First-principles data

## orthorhombic Ag2S4SnSr (I222)
r2SCAN+rVV10 results
formation energy per atom: -0.88 eV per atom

## rhombohedral Al3Fe8 (R-3m)
r2SCAN meta-GGA results
formation energy per atom: -0.14 eV per atom

## trigonal O6PbTeTi (P312)
r2SCAN meta-GGA results
formation energy per atom: -1.93 eV per atom

## hexagonal Sn3Y5 (P63/mcm)
r2SCAN+rVV10 results
formation energy per atom: -0.90 eV per atom
measured: formation enthalpy -582.4 kJ/mol (calorimetry)

## cubic ClMg16S15 (I-43m)
r2SCANh results
formation energy per atom: -1.61 eV per atom

## tetragonal OSc2Sn2Sr2 (I4/mmm)
r2SCAN+rVV10 results
formation energy per atom: -1.57 eV per atom

## orthorhombic CdCsSe3Sm (Cmcm)
r2SCAN+rVV10 results
formation energy per atom: -1.61 eV per atom

## Nb2Be17 (R-3m)
r2SCAN meta-GGA results
formation energy per atom: -0.21 eV per atom